DFT results

crystal & symmetry & case & functional & remark & volume [Å³ per atom] & lab value \\
\hline
Zn5Cu & P4/mmm & - & r²SCAN & - & 14 & - \\
LuScH2Br4 & P-6 & - & r2SCAN+D3(BJ) & - & 20 & - \\
hexagonal NbS$_{2}$ & P-6m2, hexagonal & at 2 GPa & r2SCAN+D3(BJ) & - & 20 & - \\
hexagonal NpBr$_{3}$ & P6$_{3}$/m, hexagonal & +2.4% biaxial strain in the (0001) plane & r2SCAN-L & - & 31 & unstrained NpBr3 (P63/m): volume = 29.73 Å³/atom (diffraction) \\
TaIrNi2 & P4/mmm & - & r²SCAN & - & 13 & - \\
MgZn2O3 & P3m1 & - & PBEsol & - & 12 & - \\
tetragonal CoPdSi & P4/nmm, tetragonal & - & PBEsol & - & 13 & - \\
cubic Sc$_{6}$MgZnO$_{2}$ & Fm-3m, cubic & - & r2SCAN+D3(BJ) & - & 17 & - \\
orthorhombic Fe$_{7}$Pd & Pmmm, orthorhombic & - & EAM (force field) & - & 12 & - \\
hexagonal UCuGa & P-62m, hexagonal & - & GAM & doubtful: it relaxed to a cell whose proportions differ from the given one's by over 8% & 20 & - \\
monoclinic Pt$_{2}$NiCo$_{3}$ & C2/m, monoclinic & - & HSE06 & - & 13 & - \\
cubic Nb$_{6}$AlGa & Pm-3, cubic & - & r²SCAN & - & 17 & - \\
tetragonal MgSc$_{2}$GeN$_{4}$ & I-42m, tetragonal & -0.5% uniaxial strain along [100] & HSE06 & - & 13 & - \\
monoclinic Pt$_{4}$MgGa$_{5}$ & Cm, monoclinic & -1% uniaxial strain along [001] & r²SCAN & - & 16 & - \\
rhombohedral NaBrF$_{6}$ & R-3m, rhombohedral & - & LDA & - & 14 & - \\
SiBiSe3 & R-3 & - & LDA & - & 26 & - \\